Zn3CrN4 (space group Pmn21) by PET-OMAD, quasi-harmonic to first order, on a structure that the potential relaxed and DFT didn't → mean linear thermal expansivity at 300 K calculated with a machine-learned force field (MLFF) 5.3 10⁻⁶/K, mean linear thermal expansion coefficient from 300 to 1000 K predicted by a machine-learning potential 6.9 10⁻⁶/K, mean Grüneisen constant at 300 K using a machine-learned force field 0.91, thermal pressure coefficient at 300 K from a machine-learning potential 2.49 MPa/K, MLIP-predicted coefficient of thermal expansion αa at 300 K 4.5 10⁻⁶/K, αb (300 K, MLIP) 6.7 10⁻⁶/K
ordered TbTe0.25S0.75 (space group P63/mmc) by r2SCAN+rVV10 → rigidity modulus 48 GPa, E-modulus 123 GPa
calcite-type ScBO3 (space group R-3c) by Boltzmann equation in r2SCAN → relative coherence contribution to the lattice thermal conductivity at 300 K (BTE, r2SCAN) 2.29 %, ratio of largest to smallest principal lattice thermal conductivity at 300 K from the phonon Boltzmann equation at the r²SCAN level 1.07, lowest directional κL at 300 K (r2SCAN, phonon BTE) 17.13 W m-1 K-1, mean relative phonon linewidth at 300 K (BTE, r2SCAN) 1.09 %, average lattice thermal conductivity at 300 K (r2SCAN) 17.9 W m-1 K-1 [measured: thermal conductivity 23 W/(m K) (along c, 300 K, absolute steady-state longitudinal heat flow)]
Fe10V2Dy(011) (space group Immm) by r²SCAN → γ_surf 2.16 J/m2
AuBiSe (space group Pca21) by HSE → calculated Eg 0.44 eV
orthorhombic GaPrO3 by HSE → lattice thermal conductivity along the a axis at 300 K from the Boltzmann transport equation with HSE06 5.04 W m-1 K-1, b-axis lattice thermal conductivity at 300 K (HSE06, phonon BTE) 6.15 W m-1 K-1, BTE-predicted c-direction phonon thermal conductivity κph at 300 K in HSE06 6.53 W m-1 K-1, phonon mean-free-path at a normalised accumulated thermal conductivity of 0.5 at 300 K (Peierls–Boltzmann equation, HSE06) 45.7 nm, average lattice thermal conductivity without isotope scattering at 300 K from the Boltzmann transport equation using HSE06 5.94 W m-1 K-1, relative contribution of four-phonon processes to the scattering of heat-carrying modes at 300 K, from the Boltzmann transport equation with HSE06 5.2 %
Ta2SnSe4 (space group Imm2) by r2SCAN+rVV10 → formation energy -0.76 eV/atom
Ni3Co4 (space group R3) by r2SCAN+rVV10 → width of the photon-energy range with indefinite permittivity 0.00 eV, chroma 4, perceptual lightness L* 83, a* 4, CIELAB b* -1, plasma energy (minimum over polarisation directions) 6.43 eV
SnZr3O (space group Cmcm) by Ziman's formula (on r2SCAN's electron-phonon coupling, with PBEsol's spin-orbit correction) → temperature coefficient of the phonon-limited resistivity at 300 K (r2SCAN, with any spin-orbit correction) 0.372 % per K
In3MgSc5 (space group P63/mcm), wavelength: 633, thickness: 10 by PBEsol, from the optical spectrum → plasma frequency of the conduction electrons 2.13 eV
GaNi7As2 (space group I4/mmm) by r2SCAN, for the best-conducting or the mean polarisation (remark: above a zero of ε1 at 0.69 eV that is too damped to count) → energy of the lowest-lying plasmon mode for the most conducting or the mean polarization 18.90 eV
chalcopyrite BeGeAs2 by ensemble Monte Carlo (on r2SCAN's valleys corrected by HSE06) → electron drift velocity at 100 kV/cm and 600 K 0.44 10⁷ cm/s